Simulation summary

Crystal, Symmetry, Case, Theory, Remark, Calculated band gap [eV], experimental value
famatinite AlGa₃As₄, -, +1% uniaxial strain along [100], HSE06@PBE, -, 1.43, "Ga0.75Al0.25As (alloy, F-43m): band gap 1.81 eV (film, 300 K, direct, reflectivity)"
ZrHfLaNaO₆, "I4̄, #82", -, HSE06@PBE, -, 5.88, -
ZnKP, "P6₃/mmc, #194", +1% biaxial strain in the (0001) plane, GW (G₀W₀@PBEsol), -, 1.43, -
GaSc₂N₃, "P6₃/mmc, #194", -, HSE03, -, 2.41, -
ZnMgO₂, "P3m1, #156", -, HSE06@PBE, -, 3.30, "ZnMgO2 (alloy, P63mc): band gap 4.5 eV (film)"
CrSBr, -, "free-standing 2D crystal, -1.2% uniaxial strain in its plane, at right angles to a shortest lattice vector", PBEsol+U, -, 0.50, -
wurtzite GaSb, "P6₃mc, #186", at 2 GPa, LDA, -, 0.17, "GaSb (P63mc): band gap 0.84 eV (nanostructure, monochromated valence EELS onset)"
ZrTi₂Sr₃O₉, "P4/mmm, #123", -, PBEsol, -, 1.73, -
GaInAl₂O₆, "P3̄m1, #164", -0.8% biaxial strain in the (0001) plane, LDA, -, 2.49, -
Si₄CGe₃, "Amm2, #38", +1.6% uniaxial strain along [010], GFN1-xTB (tight binding), -, 0.00, -
GeSe, -, sheet, HSE06@PBE, -, 1.54, -
Ag3CuNi2Sn2, P-4m2, -0.8% biaxial strain in the (001) plane, BLYP, doubtful: it relaxed to a cell whose proportions differ from the given one's by over 8%, 0.00, -